Compound	Symmetry	System	Method	Average volume per atom [Å^3/atom]	experimental value
C10H12O8	P-1	at 1.5 GPa	r²SCAN+D3(BJ)	9	C10H12O8 (P-1) at ambient pressure: volume 9.75 Å³/atom (110 K, diffraction)